DFT results

[r2SCAN+rVV10] perovskite YTiO3 (Pnma): ρ_calc = 5.38 g/cm^3, atomisation energy per atom = 7.16 eV atom⁻¹
[r2SCAN+rVV10] nickel phosphorus trisulfide (C2/m): maximum atomic magnetic moment μ_max = 1.39 Bohr magnetons, saturation magnetic polarisation J_s = 0.00 T, ferromagnetic stabilization energy relative to the lowest competing magnetic order = -56 meV per magnetic atom; vs experiment: ordered moment 1.05 μB (monoclinic layered honeycomb, for Ni, quoted from earlier experiment)